{"compound": "AlB2-type HfB2", "space_group": "P6/mmm", "system": "+3% uniaxial strain along [1-100], other dimensions held", "method": "hybrid DFT (HSE06)", "average DOS within approximately ±0.2 eV of the Fermi level [states/eV per atom]": 0.085}
{"compound": "V2NiRh", "space_group": "Cmcm", "system": "uniaxial strain ∥ [100]: +2%", "method": "DFT-PBEsol", "computed band gap [eV]": 0.00}
{"compound": "Ti3Co5Al4", "space_group": "Pmm2", "system": "under biaxial strain of +1.5% in the (010) plane", "method": "DFT-PBEsol", "mean atomic volume [Å^3/atom]": 12.9}
{"compound": "ScGeSe3", "space_group": "Cmc2_1", "method": "rev-vdW-DF2", "mean atomic volume [Å^3/atom]": 24.0}
{"compound": "K2PbSnGeSe4", "space_group": "Cm", "method": "MS2", "remark": "doubtful: it includes the strain energy of another functional's geometry", "formation energy [eV/atom]": -0.70}
{"compound": "Zn2LuSbO6", "space_group": "C2/m", "method": "TASK", "CBM effective mass [m_e]": 0.32}
{"compound": "SrCl2", "space_group": "P63/mmc", "method": "rev-vdW-DF2", "computed smallest valence-to-conduction band gap at the same k-point [eV]": 3.580, "lab value": "SrCl2 (Fm-3m): band gap 7.5 eV (Cl K and L2)"}
{"compound": "Ti3V3MoCo", "space_group": "Fmmm", "method": "MACE-MPA-0 (machine-learned potential)", "formation energy [eV/atom]": -0.06}
{"compound": "Fe12GaGe3", "space_group": "Imm2", "system": "spins alternating (010) planes", "method": "SOGGA", "average DOS within approximately ±0.4 eV of the Fermi level [states/eV per atom]": 1.254, "highest spin moment of any atom [μB]": 1.717}
{"compound": "AgBC4PN3", "space_group": "R3m", "method": "hybrid DFT (HSE06)", "lattice parameter along the a axis [angstrom]": 8.164, "lattice parameter c [angstrom]": 10.85, "density ρ [g/cm^3]": 1.907, "mean nearest-neighbour distance [angstrom]": 1.380, "smallest first-neighbour distance of nitrogen [angstrom]": 1.151, "distance from nitrogen to the furthest atom in its first coordination sphere [angstrom]": 1.151}
{"compound": "CH3N3O2Se", "space_group": "P-1", "system": "at p = 2 GPa", "method": "r2SCAN+D3(BJ)", "lowest ω_opt(Γ) (< 0 if imaginary) [cm-1]": 53.63}
{"compound": "B4As3N", "space_group": "P-43m", "method": "SCAN+rVV10", "mean atomic volume [Å^3/atom]": 11.4}